formula; space group; system; measured; theory; result
ThCuAl; P63/mmc; -; -; DFT (r2SCAN); volume 21.7 Å³/atom
Hg5Cd12GeSe6S12; P1; -; -; DD-r2SCANH with spin-orbit coupling; calculated band gap 1.91 eV
Tb4Y12As15Te; Im-3m; -; -; r2SCAN+rVV10; "density 6.19 g/cm³; energy above competing phases -1 meV/atom; states at Fermi level 0.10 per eV per atom"
SrLaCuS3; Pnma; -; -; DFT (r2SCAN); "shear modulus 37 GPa; Young's modulus 94 GPa"
CsKO; P213; -; -; r2SCAN+rVV10; calculated band gap 1.82 eV
BiSb; R3m; -; -; r2SCAN+rVV10; bulk modulus 38 GPa
PbZn6In8Se20; I-4; -; -; hybrid DFT (HSE06); calculated band gap 1.10 eV
Nb3Hg2B4; P-3m1; face: (0 0 1); -; r2SCAN, with faces that a learned potential relaxed and DFT didn't; formation energy of a 5 nm particle, from slabs that a learned potential relaxed and DFT didn't -0.330 eV per atom
LiGdHg7Zn7Se8S8; Cm; -; -; r2SCAN+rVV10; "energy above competing phases 105 meV/atom; cohesive energy 2.84 eV/atom"
KScTe2; R-3m; -; -; r2SCAN+rVV10; formation energy -1.49 eV/atom
InGaAs2; Pna21; (100) surface; -; r2SCAN+rVV10; surface energy 0.67 J/m2
MoRu7; P-6m2; (0001) slab; -; DFT (r2SCAN); surface energy 2.73 J/m2
Sr3GeI2; C2/m; (001) surface; -; DFT (r2SCAN); ionization energy 3.61 eV
AlSb (aluminium antimonide); P63mc; -; "AlSb (F-43m): band gap 1.6 eV; AlSb (zincblende, F-43m): smallest direct gap 2.2 eV (300 K)"; hybrid DFT (HSE06); "calculated least direct gap 1.77 eV; calculated band gap with spin-orbit coupling 1.48 eV"
Cs15CuPd8I16Cl32; Cm; (1 0 1) slab; -; DFT (r2SCAN); surface energy 0.11 J/m2
Na3Mg2Nb9Ru2; P4/mmm; -; -; DFT (r2SCAN); "shear modulus 19 GPa; Young's modulus 50 GPa"
Hf2Os3Al2; I4/mmm; -; -; DFT (r2SCAN); calculated band gap 0.00 eV
Sc2CS; R-3m; (10-14) slab; -; DFT (r2SCAN); surface energy 0.97 J/m2
W5ReSi12; P2/m; -; -; DFT (r2SCAN); calculated band gap 0.00 eV
Ca7AgCu6O12Cl4; P1; -; -; r2SCAN+rVV10; formation energy -1.95 eV/atom
Cd4ZnTe2Se3; R3m; -; -; DFT (r2SCAN); formation energy -0.68 eV/atom
SiTeO5; C2/c; -; -; hybrid DFT (HSE06); calculated least direct gap 4.21 eV
ZnNiMnO4; Imma; -; -; r2SCAN+U; "shear modulus 72 GPa; Young's modulus 192 GPa"
Ba3MgZn2O6; P3112; -; -; hybrid DFT (HSE06); calculated band gap 4.21 eV